compound & symmetry & case & measured & functional & remark & average volume per atom [Å³/atom] \\
\hline
ordered Sn₀.₃Si₀.₇ & R3m & biaxially strained by -1.6% in the (0001) plane & - & GFN1-xTB (tight binding) & - & 24.2 \\
PtIn₂ & Fm-3m & - & volume = 21.48 Å³/atom (diffraction) & DFT-PBE & - & 22.5 \\
In₃Ag₅O₄ & Cm & - & - & MACE-MPA-0 (machine-learned potential) & doubtful: it relaxed to a cell whose proportions differ from the given one's by over 8% & 19.5 \\
Ta₂NbV₃N₆ & P-6 & biaxially strained by +3% in the (0001) plane & - & MACE-MPA-0 (machine-learned potential) & - & 10.9 \\
Ruddlesden–Popper Li₂La₂Ti₃O₁₀ & - & biaxially strained by +1% in the (110) plane & - & PET-OMat-S (machine-learned potential) & - & 12.0 \\
ordered Sn₀.₅Si₀.₁₂₅Ge₀.₃₇₅ & Pm & - & - & DFT-PBEsol & - & 28.1 \\
TiAlO3 & P63/mmc & - & - & SevenNet-0 (machine-learned potential) & - & 10.6 \\
hexagonal close-packed Ag & - & biaxially strained by -3% in the (0001) plane & unstrained Ag (P63/mmc): volume = 17.81 Å³/atom (diffraction) & PET-OMat-S (machine-learned potential) & - & 17.3 \\